r²SCAN predicts that Hf2MoIr (#225) has a volume of 17.5 Å³/atom. r²SCAN+rVV10 predicts that HgZnSe2 (#160) has a volume of 25.5 Å³/atom. PBEsol predicts that BaAl4 (#139) has a volume of 22.9 Å³/atom. r²SCAN predicts that Na2Mg2Si2O7 (#162) has a volume of 10.6 Å³/atom. In the lab, Fe3Al2Si4 (Cmcm) shows a volume of 12.81 Å³/atom (293 K, diffraction). r²SCAN gives Fe3Al2Si4 (#63) a volume of 12.2 Å³/atom. r²SCAN+U+rVV10 gives MgZn3V4O14 (#1) (no spin) a volume of 12.9 Å³/atom. r²SCAN predicts that Ag2BeSiTe4 (#82) has a volume of 28.1 Å³/atom. r²SCAN gives Ti3Si2 (#127) a volume of 15.1 Å³/atom. r²SCAN+rVV10 gives Sc7Pt2Te2 (#44) a volume of 22.2 Å³/atom. r²SCAN predicts that antifluorite Rh2As has a volume of 15.4 Å³/atom. r²SCAN0 predicts that Sr5Sb2O2 (Ima2) has a volume of 29.3 Å³/atom. r²SCAN gives Ba4Ir2O9 (#150) a volume of 16.7 Å³/atom.